DFT results

NbRhSi (space group F-43m) by WC (remark: doubtful: it includes the strain energy of another functional's geometry) → formation energy from the elements -0.66 eV per atom
rock salt-derived Mg2N3Nb (space group C2/m) by DFT-r2SCAN → formation energy from the elements -1.22 eV per atom
C3HfNbTa (space group P3m1) by DFT-PBEsol → room-temperature resistivity 19.2 μΩ·cm
CsGeH3 (space group R3m) by PET-OMAD-S (machine-learned potential) → GH 6.41 GPa, polycrystalline Young's modulus (Hill) 15.82 GPa, elastic constant C11 17.38 GPa, elastic constant C12 6.38 GPa, elastic constant C13 3.18 GPa, elastic constant C33 30.41 GPa
Ag3Pd5 (space group Cmmm) by DFT-r2SCAN → lowest zone-centre optic mode frequency (negative when imaginary) 86.30 cm-1
chalcopyrite MgSiAs2 (space group I-42d), at 0.5 GPa by DFT-r2SCAN → unit-cell parameter a 5.905 angstrom, lattice parameter c 10.65 angstrom, density 3.616 g/cc, mean nearest-neighbour distance 2.418 angstrom, minimum distance from Si to its nearest neighbors 2.354 angstrom, distance from Si to its farthest first-shell neighbor 2.354 angstrom [experiment: MgSiAs2 (I-42d) at ambient pressure: a = 5.908, c = 10.6 Å]
AsGaIn2P2 (space group I-4m2) by r2SCAN-L → volume per atom 24.8 Å³/atom
L1₁-ordered CuPt, (11-20) plane strained biaxially by +3% by HSE03 → volume per atom 14.3 Å³/atom
F6Fr3La (space group I4/m) by DFT-r2SCAN → volume per atom 26.6 Å³/atom
Lu2OY2 (space group P4/mmm) by DFT-r2SCAN → phonon contribution to the basal-plane electrical resistivity at 300 K 80.77 μΩ·cm, c-axis resistivity due to electron-phonon scattering at 300 K 82.10 μΩ·cm, total EPC strength λ 0.755, mean free path le of conduction electrons at 300 K 1.915 nm
Al3Ir2PtTi3 (space group P-62m) by DFT (LDA) → lowest zone-centre optic mode frequency (negative when imaginary) 93.79 cm-1
YCuMnGe2 (space group I-4m2) by DFT-PBEsol → electronic DOS in a window of about ±0.2 eV centered on the Fermi energy 0.527 states/eV per atom, spin polarization around the Fermi energy -26.09 %, GH 56.25 GPa, polycrystalline Young's modulus (Hill) 144.0 GPa, elastic constant C11 173.5 GPa, elastic constant C12 60.79 GPa
ordered Cs0.5K0.5LiTe (space group P-3m1) by DFT-PBEsol → elastic constant C13 14.30 GPa, elastic constant C33 26.02 GPa, elastic constant C44 12.55 GPa, ν (Hill average) 0.244, longitudinal wave velocity of the polycrystalline aggregate 2.986 km/s, transverse elastic wave velocity in the polycrystal 1.737 km/s
Mn2S4Sn (space group Cmmm), shear strain of +0.75% between the [010] and [100] directions by DFT-HSE06 → calculated bandgap 1.55 eV
Pd2Ta (space group Immm) by DFT-HSE06 → electronic DOS in a window of about ±0.2 eV centered on the Fermi energy 0.466 states/eV per atom, mean magnitude of the group velocity on the Fermi surface 6.279 10⁵ m/s
AlHfPd2 (space group P63/mmc) by PET-OMAD-S (machine-learned potential) → formation energy from the elements -0.85 eV per atom
In2AlGaN3As (space group Pm) by DFT-PBEsol → electronic DOS in a window of about ±0.4 eV centered on the Fermi energy 0.130 states/eV per atom, frequency of the highest optical mode at Γ in the computed cell 626.6 cm-1, enthalpy of mixing ΔH_mix from the Pm end members In2Al2N3As and In2Ga2N3As -3.073 meV atom⁻¹
Al3RhRu3Ta (space group Amm2) by DFT-r2SCAN → total EPC strength λ 0.163, mean free path le of conduction electrons at 300 K 16.82 nm
VRhZn (space group P4/nmm), -3% biaxial strain in the (001) plane by PET-OMAD-S (machine-learned potential) → strain energy per atom 12.29 meV atom⁻¹, average in-plane stress (tensile positive) -4.957 GPa
CHfN2Ta2 (space group I4mm) by DFT-HSE06 → formation energy from the elements -1.16 eV per atom
ordered In0.5Ga0.5As0.25P0.5Sb0.25 (space group P2) by HLE16 → calculated bandgap 0.37 eV
Cu5Sn2 (space group P4/mmm) by MACE-MPA-0 (machine-learned potential) → GH 24.80 GPa, polycrystalline Young's modulus (Hill) 68.49 GPa, elastic constant C11 104.2 GPa, elastic constant C12 90.04 GPa, elastic constant C13 86.00 GPa, elastic constant C33 135.8 GPa
AlGa2PSb2 (space group Imm2), at the lattice parameters of Ga2AlPAs2 by DFT-r2SCAN → mean nearest-neighbour distance 2.394 angstrom, average Sb-site bond length (4 nearest neighbors) 2.488 angstrom
Ga2PbSnSr3 (space group Imm2) by DFT-r2SCAN → volume per atom 31.4 Å³/atom
BiO2 (space group C2/c), under uniaxial strain of -2.4% in the [100] direction by DFT-PBEsol (remark: without LO-TO splitting) → highest-frequency Γ mode without LO–TO splitting 652 cm-1
TaAg2In (space group F-43m) by DFT-PBEsol → bulk elastic modulus 133 GPa
RhTa5 (space group Cmmm) by DFT-HSE06 → electronic DOS in a window of about ±0.2 eV centered on the Fermi energy 0.577 states/eV per atom
AsCaPt (space group P-6m2), at the lattice parameters of LaPtAs by HSEsol → calculated bandgap 0.00 eV [experiment: unstrained AsCaPt (I41md): band gap 0 eV (a metal, no gap)]
Ca3GaZn2 (space group P4/mmm), (100) plane strained biaxially by +0.5% by PET-OMAD-S (machine-learned potential) (remark: without LO-TO splitting) → highest-frequency Γ mode without LO–TO splitting 177 cm-1
La2O6PbSn (space group R3) by DFT-r2SCAN → conduction-band effective mass 1.48 m₀
In2O5Zn2 (space group R3m) by DFT-HSE06 → formation energy from the elements -1.51 eV per atom
ordered In0.25Al0.75As (space group Amm2), at the lattice parameters of InAl3P4 by M11 → calculated min. direct gap 5.903 eV